DFT results

| formula | symmetry | case | theory | calculated band gap [eV] | experimental value |
|---|---|---|---|---|---|
| pyrite-type ZnS$_2$ | - | using the r²SCAN-relaxed structure | r2SCANh | 2.46 | band gap 2.7 eV |
| Ag$_2$KSbS$_4$ | No. 121 | based on the r²SCAN-rVV10 crystal structure | LC-ωPBE | 6.16 | - |
| FeLiPO$_4$ | No. 62 | - | B3LYP | 4.08 | - |
| Cu$_2$Cs$_3$I$_5$ | No. 62 | - | B3LYP | 3.89 | optical gap 4.25 eV (as the lowest-energy peak, at 10 K, by photoluminescence excitation spectroscopy, on a single crystal) |
| rutile (TiO$_2$) | - | using the r²SCAN-relaxed structure | HISS | 4.10 | band gap 3.06 eV (rutile, direct) |
| monazite-type SrSeO$_4$ | - | using the r²SCAN-relaxed structure | QSGW with the vertex | 8.33 | - |
| NbI5 | P-1 | on the r2SCAN+rVV10 structure | evGW0 | 1.73 | NbI5 (phase not stated): band gap 1.0 eV |
| orthorhombic Ba2SiO4 | Pnma | - | HSE06+D3 | 6.52 | - |
| SnF$_4$ | No. 139 | - | r2SCAN+D4 | 4.22 | - |
| Cs$_3$As | No. 185 | based on the r²SCAN-rVV10 crystal structure | DD-r2SCANH with spin-orbit coupling | 0.98 | - |
| CaI2 | P-3m1 | - | PBE+D3 | 3.42 | band gap 6.0 eV |
| ferroelectric TaLiO$_3$ | No. 161 | - | SCAN | 4.44 | band gap 4.7 eV |
| SrTa2O6 | Pnma | on the r2SCAN structure | GLLB-SC | 5.86 | band gap 4.4 eV (orthorhombic) |
| α-Na$_3$PS$_4$ | - | - | r2SCAN0 | 4.41 | band gap 4.05 eV (powder, UV-vis diffuse reflectance) |
| zinc-blende BeS | F-43m | - | r2SCAN-L | 3.51 | band gap 5.5 eV |
| Pb$_2$RbCl$_5$ | No. 14 | based on the r²SCAN-rVV10 crystal structure | DD-RSH-CAM with spin-orbit coupling | 5.06 | band gap 4.83 eV (monoclinic) |